Simulation summary

fcc Ca; r2SCAN (remark: doubtful: the average over energy may be far from the value at the Fermi level itself, and can even change the other way); density of states within about 0.2 eV of the Fermi level: 1.197 states/eV per atom
InGaZnO4 (R3m); r2SCAN+rVV10; mean electron effective mass: 0.22 electron masses [experiment: InGaZnO4 (R-3m): electron mass 0.2 m_e (Seebeck coefficient against carrier density)]